Computed values

compound & symmetry & case & observed & theory & remark & result \\
\hline
Mg2HgSe3 & Cc & - & - & Hartree-Fock & - & computed maximum gap around the Fermi energy 7.866 eV; computed HOMO-LUMO energy gap ΔE_HL 7.866 eV \\
nickel(II) diselenite (NiSe2O5) & C2/c & neutral vacant oxygen site (VO) (site 1 of 3), 32-atom supercell & - & DFT-HSE06 & - & computed maximum gap around the Fermi energy 2.995 eV; computed HOMO-LUMO energy gap ΔE_HL 2.995 eV; M_tot per cell 0.000 μB; largest atomic spin magnetic moment 1.772 μB \\
BaZnCl4 & Pbcn & neutral chlorine self-interstitial (Cl_i), 24-atom supercell & - & HSE12 & - & computed maximum gap around the Fermi energy 3.554 eV; computed HOMO-LUMO energy gap ΔE_HL 2.584 eV; M_tot per cell 1 μB; largest atomic spin magnetic moment 0.612 μB \\
Sb2S2Se & C2/m & neutral vacant selenium site (VSe), 30-atom supercell & Sb2S2Se (alloy, Pnma): band gap 1.42 eV (film, optical transmission) & DFT (LDA) & - & computed maximum gap around the Fermi energy 0.333 eV; computed HOMO-LUMO energy gap ΔE_HL 0.333 eV \\
LiBaBi & P4/nmm & neutral vacant barium site (VBa), 24-atom supercell & - & vdW-DF & - & computed maximum gap around the Fermi energy 0.726 eV; computed HOMO-LUMO energy gap ΔE_HL 0.000 eV \\
Tl2MnSnTe4 & I-42m & neutral tellurium-on-tin antisite defect (TeSn), 32-atom supercell & - & B3LYP & not the ground state & computed maximum gap around the Fermi energy 1.119 eV; computed HOMO-LUMO energy gap ΔE_HL 1.119 eV; M_tot per cell 20 μB; largest atomic spin magnetic moment 4.428 μB \\
ordered MoS1.5Se0.5 & Pmc2_1 & - & MoS1.5Se0.5 (alloy, P63/mmc): optical gap 1.79 eV (1 layer, photoluminescence) & GW (G₀W₀@r²SCAN) & - & computed maximum gap around the Fermi energy 1.335 eV; computed HOMO-LUMO energy gap ΔE_HL 1.335 eV \\
Be2Zn3Se5 & R3m & - & - & DFT-HSE06 & - & computed maximum gap around the Fermi energy 2.963 eV; computed HOMO-LUMO energy gap ΔE_HL 2.963 eV \\
Ba4Te2PS7 & P1 & closely spaced dopants & - & DFT-HSE06 & - & computed maximum gap around the Fermi energy 1.717 eV; computed HOMO-LUMO energy gap ΔE_HL 1.717 eV \\
MgZn5S4Se2 & P3m1 & chlorine at the selenium position (ClSe) (next to 3 Mg and 1 Zn), 1/6 substitution & - & DFT-r2SCAN & - & computed maximum gap around the Fermi energy 1.886 eV; computed HOMO-LUMO energy gap ΔE_HL 0.000 eV \\
normal spinel magnesium aluminium oxide & - & copper at the aluminum position (CuAl), 1/16 substitution & - & TPSSh & - & computed maximum gap around the Fermi energy 3.513 eV; computed HOMO-LUMO energy gap ΔE_HL 2.363 eV; M_tot per cell 2 μB; largest atomic spin magnetic moment 0.956 μB \\
digallium pentatelluride (Ga2Te5) & I4/m & - & Ga2Te5 (I4/m): smallest direct gap 1.36 eV (film, optical absorption corrected for scattering) & DFT-HSE06 & - & computed maximum gap around the Fermi energy 1.350 eV; computed HOMO-LUMO energy gap ΔE_HL 1.350 eV \\